Computed values

Q: What does MACE-MPA-0 (machine-learned potential) give for antifluorite diiridium phosphide?
A: The formation energy per atom is -0.41 eV per atom.

Q: What does r2SCAN give for ordered Sn<sub>0.5</sub>Ge<sub>0.125</sub>Si<sub>0.375</sub> (Pmm2, no. 25)?
A: The formation energy per atom is 0.13 eV per atom.

Q: What does LDA give for ScBN2 (R3m) (remark: doubtful: it includes the strain energy of another functional's geometry)?
A: The formation energy per atom is -1.01 eV per atom.

Task: estimate the LDA result for tin disulfide (SnS<sub>2</sub>) (Fd-3m, no. 227).
Answer: formation energy per atom -0.49 eV per atom
As measured, SnS2 (hexagonal, P-3m1) has a formation enthalpy of -153.6 kJ/mol (298.15 K).

Q: What does r2SCAN give for RhO2 (Fm-3m) (remark: doubtful: it includes the strain energy of another functional's geometry)?
A: The formation energy per atom is -0.66 eV per atom.
When RhO2 (P42/mnm) is measured, the formation enthalpy is -245 kJ/mol (extrapolated from measurements at 850 to 1,050 K, at 298 K, from a solid-state electrochemical cell's emf).

Q: What does RPBE give for PtHfSe<sub>4</sub> (P2/m, no. 10) (remark: doubtful: it includes the strain energy of another functional's geometry)?
A: The formation energy per atom is -0.67 eV per atom.

Task: estimate the SevenNet-0 (machine-learned potential) result for ordered Rb<sub>0.5</sub>Li<sub>0.5</sub>NbO<sub>3</sub> (R32, no. 155).
Answer: formation energy per atom -2.36 eV per atom

Q: What does LDA give for Sn<sub>2</sub>Co<sub>2</sub>RuMn (P-3m1, no. 164) (remark: doubtful: it includes the strain energy of another functional's geometry)?
A: The formation energy per atom is 0.06 eV per atom.